Computed values

Crystal & Space group & Case & Theory & Remark & Result & lab value \\
\hline
PtTe2 & P63mc & - & r2SCAN+rVV10 & - & electronic density of states near the Fermi level (within about 0.2 eV) 0.316 states/eV per atom & - \\
TiBaSe$_{3}$ & P3m1 & - & PBEsol+U & - & theoretical minimum direct band gap 1.022 eV & TiBaSe3 (P31c): band gap = 0.2 eV (lowest absorption edge in polarised infrared transmission) \\
ZrRuSi & P-62m & +4.5% uniaxial strain along [11-20] & TM & - & refractive index at a wavelength of 193 nm 1.946; k (193 nm) 1.995 & - \\
GaIn$_{2}$Se$_{2}$S & P3m1 & - & r2SCAN0 & - & theoretical minimum direct band gap 2.183 eV & - \\
IrTiY$_{2}$Si$_{2}$ & P$\bar{4}$m2 & - & DFT-r2SCAN & doubtful & magnetic moment per atom 0.24 μB/atom & - \\
Al$_{2}$Ga$_{4}$As$_{3}$P$_{3}$ & P3m1 & - & DFT-PBEsol & - & heat of formation -0.40 eV atom⁻¹ & - \\
CrTi2SiC4 & P3m1 & - & PET-OMat-S (machine-learned potential) & - & volume 11.9 Å³ per atom & - \\
C$_{14}$H$_{14}$N$_{4}$O$_{6}$ & P$\bar{1}$ & under uniaxial strain of -1.2% in the [010] direction & HSE06+D3 & - & theoretical minimum direct band gap 3.621 eV; E(ε) − E(0) 0.109 meV per atom; uniaxial stress σ (positive in tension) -0.217 GPa & - \\
Pt$_{2}$SnS$_{2}$Se$_{4}$ & P3m1 & under uniaxial strain of +1.5% in the [0001] direction & r2SCAN+D3(BJ) & - & mean transverse strain ε$_{trans}$ -0.156 % & - \\
Ga$_{4}$Ti$_{2}$Hf & Immm & - & DFT-PBEsol & - & volume 16.1 Å³ per atom & - \\
TaV7 & I4/mmm & - & DFT-r2SCAN & - & electronic density of states near the Fermi level (within about 0.2 eV) 1.655 states/eV per atom & - \\
AlScZnTe$_{4}$ & I$\bar{4}$ & - & PET-OMAD-S (machine-learned potential) & - & volume 32.0 Å³ per atom & - \\